When Sn8Pt3Ni5 (space group C2/m) is calculated with DFT-PBEsol, the volume per atom is 18.1 Å3/atom. We ran DFT-PBEsol on HfTi2Cu3Ga3 (space group Amm2) and found that its volume per atom is 14.7 Å3/atom. When SnGeBi4Te8 (space group Cm) is calculated with MACE-MPA-0+D3(BJ) (machine-learned potential), the volume per atom is 32.6 Å3/atom. We ran mBEEF on Fe3Ti3As2P (space group P-6) and found that its volume per atom is 12.6 Å3/atom. We ran DFT-HSE06 on Bi4Mg2EuSr (space group Cmcm) and found that its volume per atom is 31.6 Å3/atom. When AcCsSSe (space group R3m) is calculated with DFT-r2SCAN, the volume per atom is 37.2 Å3/atom. We ran AM05 on γ-magnesium orthosilicate and found that its volume per atom is 9.4 Å3/atom. As measured, Mg2SiO4 (Fd-3m) has a volume of 9.36 Å³/atom (diffraction). We ran r2SCAN+D3(BJ)-ATM on AlInTeS2 (space group Cm) and found that its volume per atom is 25.6 Å3/atom.